Crystal	Symmetry	System	Method	Remark	Result	experimental value
Cu2Nb3S6Te	Amm2	-	DFT-LDA	-	theoretical bandgap energy 0.00 eV	-
ScGa2AlO6 (scandium gallium aluminum oxide)	P-6m2	-	MACE-MPA-0 (machine-learned potential)	-	V/N 10.9 A^3/atom	-
Pb3Sn2HgS6 (lead tin mercury sulfide)	P4mm	pressurized to 0.5 GPa	DFT-LDA	-	V/N 23.1 A^3/atom	-
β-NaFeO2-type ZnGeN2	-	-	DFT-LDA	-	theoretical bandgap energy 2.30 eV	band gap 3.4 eV (vapor-liquid-solid grown, photoluminescence)
RuCoAl2	Fm-3m	-	r2SCAN meta-GGA	doubtful	mean density of states in a window of roughly ±0.2 eV centred on EF 0.367 states/eV per atom	-
La2TiCoS6 (lanthanum titanium cobalt sulfide)	Fm-3m	-	HSE06 hybrid DFT	-	net magnetic moment μ 0.10 Bohr magnetons per atom	-
CuS (copper sulfide)	P4_2/mmc	pressurized to 5 GPa	PET-MAD-S 1.6 (machine-learned potential)	-	V/N 16.7 A^3/atom	CuS (P63/mmc) at ambient pressure: volume 16.82 Å³/atom (55 K, diffraction)
ordered Rb0.5K0.5CoO2	P-1	-	PBE+U	-	unit-cell parameter a 6.358 angstrom; b-axis lattice constant 6.806 angstrom; lattice constant c 7.267 angstrom	-
MnNiTi2O6 (manganese nickel titanium oxide)	R3	under +3.38% shear between [11-20] and [0001]	PBEsol+U	-	maximum site-projected spin moment 4.486 μB	-
GeSi2O6	C2	(001) biaxial strain, ε = +1%	DFT (PBEsol)	doubtful	maximum distance from O to its first-shell neighbors 1.760 angstrom	-
double perovskite WZnBa2O6	-	-2.4% uniaxial strain parallel to [110]	GLLB-SC	doubtful	hole effective mass (harmonic mean over directions) 0.871 m_0	-
Al6GaAs5Sb2	R3m	-	revPBE+D3(BJ)	-	theoretical bandgap energy 0.45 eV	-
In2NBr	R3m	-	PBE+D3(BJ)	-	V/N 23.8 A^3/atom	-
Ti2Nb2VN5 (titanium niobium vanadium nitride)	R3m	(0001) biaxial strain, ε = +1%	MACE-MPA-0 (machine-learned potential)	-	energy relative to the unstrained structure 1.938 meV atom⁻¹; ⟨σ∥⟩ (tension positive) 3.050 GPa	-
ZnS	R3m	at 12 GPa	PET-MAD-S 1.6 (machine-learned potential)	-	V/N 17.3 A^3/atom	ZnS (15-layer polytype, R3m) at ambient pressure: volume 19.85 Å³/atom (diffraction)
ordered Sn0.75Si0.25C	P-43m	(001) biaxial strain, ε = -1.6%	PBE+D3	-	conduction-band effective mass 0.46 m_0	-
ordered Ba0.5Sr0.5TiO3	Amm2	ε = +1.5% along [001], all other strain components zero	DFT-LDA	-	theoretical bandgap energy 1.73 eV	Ba0.5Sr0.5TiO3 (alloy, Pm-3m): optical gap 3.05 eV (film, spin-coated at 5500 rpm on Si, annealed at 850 C, Tauc plot from reflectance)
Hf3Sn3N8 (hafnium tin nitride)	P-6	fixed Ge3Sn3N8 cell	HSE06 hybrid DFT	doubtful: a control may not isolate what it is meant to, or may not be quite as described	theoretical bandgap energy 2.41 eV	-
CaSc2ZrO6 (calcium scandium zirconium oxide)	I-42m	-	DFT (PBEsol)	-	hole effective mass (harmonic mean over directions) 1.071 m_0	-
Cr2Ti4CN	P-3m1	-	r2SCAN meta-GGA	-	mean density of states in a window of roughly ±0.2 eV centred on EF 0.484 states/eV per atom; spin polarization around the Fermi energy 8.56 %; maximum site-projected spin moment 2.700 μB	-
ordered Hf0.25Zr0.75Se2	P-4m2	pressurized to 2 GPa	PBE0@PBE	doubtful: the step to a band edge, which was taken from another method's bands, may not hold here	theoretical bandgap energy 1.66 eV	-
In2S3 (indium sulfide)	R-3	-	r2SCAN meta-GGA	-	lowest zone-center optical phonon frequency (negative if imaginary) 64.30 cm^-1	-
TaMo3As4 (tantalum molybdenum arsenide)	Cmc2_1	under +2.25% shear between [001] and [010]	PET-MAD-S 1.6 (machine-learned potential)	-	energy relative to the unstrained structure 2.993 meV atom⁻¹; shear stress 2.454 GPa	-
delafossite AlAgO2	R-3m	-	DFT (PBE)	-	V/N 10.8 A^3/atom	AlAgO2 (P63/mmc): volume 11.09 Å³/atom (diffraction)
HfSnS4 (hafnium tin sulfide)	C2/m	-2.4% uniaxial strain parallel to [001]	PBE+D3(BJ)	-	energy relative to the unstrained structure 4.146 meV atom⁻¹; σ (uniaxial, tension positive) -2.501 GPa	-
ordered Ti0.5Hf0.5O2	Cmmm	-	DFT (PBEsol)	-	density ρ 7.087 g cm⁻³; mean distance to the closest neighbouring atom 1.982 angstrom; unit-cell parameter a 6.616 angstrom; b-axis lattice constant 6.665 angstrom; lattice constant c 3.086 angstrom; Ti-site bond length averaged over the 6 nearest neighbours 1.976 angstrom	Ti0.5Hf0.5O2 (Pbcn): density 7.21 g/cm³
PbTaGe2 (lead tantalum germanide)	Pmm2	-	DFT (PBE)	-	Fermi-surface average of vF 3.587 10⁵ m/s	-
ordered In0.25Ga0.25Al0.5Sb	P-4m2	+2% uniaxial strain parallel to [110]	DFT (PBE)	-	energy relative to the unstrained structure 1.935 meV atom⁻¹; σ (uniaxial, tension positive) 1.011 GPa	-
low cristobalite (SiO2)	-	-	DFT (PBEsol)	-	relative energy E_rel (reference: I4/mmm structure) -14.81 meV atom⁻¹	-
SrPbRu2O6 (strontium lead ruthenium oxide)	I-42m	(110) biaxial strain, ε = +0.5%	MACE-MPA-0 (machine-learned potential)	-	energy relative to the unstrained structure 0.434 meV atom⁻¹; ⟨σ∥⟩ (tension positive) 1.087 GPa	-
Na2KSe3	Amm2	-	PBE+D3(BJ)	doubtful: the gap is so narrow that the bands may be inverted	hole effective mass (harmonic mean over directions) 1.157 m_0	-
h-BN	P63/mmc	+0.75% biaxial strain in the (0001) plane	GFN1-xTB (tight binding)	-	lowest zone-center optical phonon frequency (negative if imaginary) 18.91 cm^-1	-